Simulation summary

Ta₄Si₃ (No. 220), (100) surface by DFT-r2SCAN => surface energy σ 1.92 J/m^2
wurtzite AlN (P63mc) by DFT-r2SCAN => volume per atom 10.4 Å^3/atom [lab value: volume = 10.43 Å³/atom (diffraction)]